Calculated properties

At the GGA-PBE level, tetragonal As1 Ga3 P2 in P4mm shows a formation energy of -0.04 eV/atom.
According to GGA-PBEsol, monoclinic Ni5 Pt3 Si8 in Pm has a density of states within about 0.4 eV of the Fermi level of 0.307 states/eV per atom.
According to r2SCAN+rVV10, the V_Te[0] defect (next to 3 Sb) in monoclinic Bi1 S3 Sb3 Te3 in Cm (30-atom supercell) has a computed widest gap near the Fermi level of 0.205 eV and a computed gap between filled and empty levels of 0.205 eV.
At the GGA-PBE level, rhombohedral Cl12 Cs3 Pb2 Rb5 in R32 shows a volume of 37.5 Å³/atom.
At the GGA-PBEsol level, the (100) surface of TaW in C2/m (11.2 Å film) shows a work function of 4.15 eV.
When Al1 Ga1 O3 (alloy, R-3c) is measured, the band gap is 6.45 eV (film, XPS energy-loss onset). At the HSE06@PBE level, rhombohedral Al1 Ga1 O3 in R32 shows a computed band gap of 5.88 eV.
Experiment gives NiSi (Pnma) a density of 5.92 g/cm³ and a = 5.15, b = 3.35, c = 5.6 Å (powder, X-ray diffraction, on the paper's own axes). At the GGA-PBE level, MnP-type NiSi in Pnma shows a density of 5.892 g/cm³, a mean distance to the nearest neighbour of 2.289 Å, a lattice constant a of 5.200 Å, a lattice constant b of 3.335 Å, a lattice constant c of 5.640 Å and a mean distance from Si to its 6 nearest neighbours of 2.357 Å.
At the GGA-PBEsol level, the Cu_Ni defect (next to 2 Ni, 2 Pt and 6 Si) in orthorhombic Ni1 Pt1 Si2 in Pmc2₁ (12.5% Cu doping) shows a density of states within about 0.4 eV of the Fermi level of 0.306 states/eV per atom.
At the GGA-PBE level, monoclinic Co1 Cu1 Ni1 Sn1(010) in P2₁/m (film thickness 6.4 Å) shows a surface energy of 1.15 J/m2.
At the LAK level, Sn4As3 in R-3m shows a density of states within about 0.4 eV of the Fermi level of 0.258 states/eV per atom.
According to GGA-PBEsol, EuB6 in Pm-3m (remark: doubtful) has a density of states within about 0.4 eV of the Fermi level of 0.343 states/eV per atom and a spin polarisation near the Fermi level of 83.49 %.
At the PET-OMAD-S (machine-learned potential) level, the Mgᵢ[0] defect in trigonal Mg1 S2 Se1 Zn2 in P3m1 (+1.5% biaxial strain in the (0001) plane of the ordered structure, 24-atom supercell, referenced to the pure elements) shows a formation energy of 1.20 eV.
At the r²SCAN level, the V_Al[0] defect (site 3 of 3) in orthorhombic Al2 Ti1 in Cmmm (titanium-rich, 36 atoms/cell) shows a formation energy of 1.92 eV.
At the r²SCAN level, a sheet of Janus PtSSe (3 monolayers) (remark: doubtful) shows an ionization energy of 5.83 eV.
At the GGA-PBEsol level, the Se_S[0] defect (site 2 of 3) in a sheet of S1 Se1 Sn1 (27-atom supercell) (remark: doubtful) shows an ionization energy of 6.08 eV.
In experiments on KCl (Fm-3m), the volume is 31.08 Å³/atom (298 K, diffraction). According to PBE+SOC, rock-salt KCl in Fm-3m has a volume of 32.5 Å³/atom.
At the r2SCAN+SOC level, cubic Au1 Sn2(111) in Fm3̄m (film thickness 11.6 Å) shows a work function of 4.18 eV.
At the HSE06@PBE level, the (001) surface of GaNbO4 in C2/m (18.9 Å film) shows a computed band gap of 5.31 eV.
At the WC level, cubic Ga1 In1 Pt1(110) in F4̄3m (film thickness 6.6 Å) (remark: doubtful) shows a density of states within about 0.2 eV of the Fermi level of 0.628 states/eV per atom.
According to TPSS, cubic Al1 In1 Nb6 in Pm3̄ has a volume of 17.9 Å³/atom.
At the r²SCAN level, monoclinic Ag1 In1 in C2/m (remark: doubtful: it includes the strain energy of another functional's geometry) shows a formation energy of 0.02 eV/atom.
At the MACE-MPA-0+D3(BJ) (machine-learned potential) level, hexagonal Mo1 Se1 Te1 in P6₃mc shows an elastic constant C44 of 13.03 GPa.
At the rev-vdW-DF2 level, P substituting for Se in GeSe2 in P-3m1 (5.56% P) shows a lattice constant a of 3.659 Å, a lattice constant c of 5.709 Å, a mean distance from the doped site to its 3 nearest neighbours of 2.456 Å and a change in volume per atom of -3.813 %.
In experiments on the (110) surface of Nb (Im-3m), the work function is 4.63 eV ((110) face). At the GGA-PBE level, cubic Nb(110) in Im3̄m (film thickness 13.9 Å) shows a work function of 4.13 eV.